Simulation summary

When LaIrSi (P213) at ambient pressure is measured, the volume is 21.47 Å³/atom (diffraction). We ran r2SCAN meta-GGA on LaIrSi (P213) (at 0.5 GPa) and found that its volume is 21.9 Å³ per atom. We ran GGA-PBEsol on ordered Ni<sub>3</sub>Sn<sub>0.25</sub>Si<sub>0.75</sub> (P4/mmm) and found that its volume is 10.9 Å³ per atom. We ran SG4 on K1 Li1 O4 Zn3 (Cm) and found that its mean electron effective mass is 0.28 electron masses. When Cu1 Zn7 (Fm-3m) is calculated with TPSS, the density of states within about 0.2 eV of the Fermi level is 0.307 states/eV per atom. Experimentally, unstrained Ni0.5Pt0.5 (alloy, Fm-3m) has an ordered moment of 0.28 μB (for Ni, magnetic diffuse neutron scattering). When Ni1 Pt1 (P2/m) (+2% uniaxial strain along [001]) is calculated with HISS, the density of states within about 0.4 eV of the Fermi level is 0.308 states/eV per atom, the spin polarisation near the Fermi level is -21.26 % and the largest spin moment on one atom is 1.339 μB. We ran r2SCAN+D3(BJ) on TiMo2S6 (Cm) (+2% biaxial strain in the (100) plane) and found that its longest distance from Mo to its first shell of neighbours is 2.436 Å and its strain normal to the (100) plane is -1.860 %. We ran DFT-LDA on H4 Si1 (C2/c) and found that its mean electron effective mass is 0.60 electron masses. When As3 Ga6 P2 Sb1 (Cm) is calculated with HSE06 hybrid DFT, the onset of strong absorption (10 per μm) is 1.947 eV, the reflectance at 589 nm is 39.67 %, the refractive index at 589 nm is 4.312, the extinction coefficient at 589 nm is 0.613, the refractive index at 193 nm is 1.409 and the extinction coefficient at 193 nm is 2.809. When Si4H8N2S2 (C2/c) is calculated with r2SCAN+rVV10+SOC, the volume is 13.8 Å³ per atom. When Br2 Cl2 Li2 Mg1 (Cmmm) is calculated with vdW-DF2, the shear modulus (Hill average) is 11.24 GPa, the Young's modulus (Hill average) is 29.39 GPa, the Poisson's ratio (Hill average) is 0.307, the longitudinal speed of sound in a polycrystal is 3.780 km/s and the transverse speed of sound in a polycrystal is 1.993 km/s. When Cl1 N1 O1 (Pnma) (at 1 GPa) is calculated with HSE06+D3, the lattice constant a is 5.062 Å, the lattice constant b is 3.555 Å, the lattice constant c is 11.81 Å, the density is 2.046 g/cm³, the mean distance to the nearest neighbour is 1.552 Å and the shortest distance from O to its first shell of neighbours is 1.113 Å. When ordered GeS<sub>0.4</sub>Se<sub>0.4</sub>Te<sub>0.2</sub> (R3m) is calculated with PET-OMat-S (machine-learned potential) (remark: without LO-TO splitting), the highest zone-center phonon frequency is 251 cm⁻¹. In the lab, Ba1 N2 Si1 (Cmce) shows a band gap of 4.1 eV (powder, diffuse reflectance). We ran HSE06 hybrid DFT on Ba1 N2 Si1 (I-42d) and found that its calculated band gap is 3.32 eV. When LuGaSn2 (P4/nmm) is calculated with PET-OMAD-S (machine-learned potential), the volume is 22.4 Å³ per atom. We ran r2SCAN meta-GGA on Mg3 O4 V1 (Cmmm) and found that its shear modulus (Hill average) is 129.3 GPa, its Young's modulus (Hill average) is 311.7 GPa, its Poisson's ratio (Hill average) is 0.205, its longitudinal speed of sound in a polycrystal is 9.182 km/s, its transverse speed of sound in a polycrystal is 5.591 km/s and its elastic Debye temperature is 870.5 K. We ran DFT-LDA on C1 F2 Sc2 (R-3m) (+0.75% shear strain between [11-20] and [0001]) (remark: doubtful) and found that its hole mass (harmonic mean over directions) is 1.022 m_e. When Hf2 Sn3 Ti3 Zr1 (Amm2) is calculated with optB88-vdW, the density of states within about 0.2 eV of the Fermi level is 0.641 states/eV per atom. When monoclinic AlNbO4 (C2/m) (-1.6% uniaxial strain along [010]) is calculated with r2SCAN meta-GGA (remark: doubtful), the mean electron effective mass is 1.38 electron masses. When Au1 Cu1 Sb2 Sr4 (P4/mmm) (on the lattice of Sr4CuAuBi2) is calculated with MACE-MPA-0 (machine-learned potential), the bulk modulus is 25 GPa. We ran MACE-MPA-0 (machine-learned potential) on Ta2MoPt (P4/mmm) and found that its shear modulus (Hill average) is 71.15 GPa, its Young's modulus (Hill average) is 194.2 GPa, its elastic constant C11 is 359.5 GPa, its elastic constant C12 is 208.2 GPa, its elastic constant C13 is 183.2 GPa and its elastic constant C33 is 300.8 GPa. When Co1 Ti8 Zn3 (P4/mmm) is calculated with r2SCAN meta-GGA, the density of states within about 0.4 eV of the Fermi level is 0.749 states/eV per atom, the spin polarisation near the Fermi level is 1.68 % and the largest spin moment on one atom is 1.220 μB. We ran optB88-vdW on Ca2Ag5Al2 (P4/mmm) (remark: doubtful: it includes the strain energy of another functional's geometry) and found that its formation energy is -0.27 eV per atom. When HfNb3CN2 (Imm2) is calculated with PET-OMAD-S (machine-learned potential), the formation energy is -1.15 eV per atom. We ran TASK on ordered SnPbS<sub>0.5</sub>Se<sub>1.5</sub> (P3m1) (at 4.5 GPa) and found that its mean electron effective mass is 0.21 electron masses.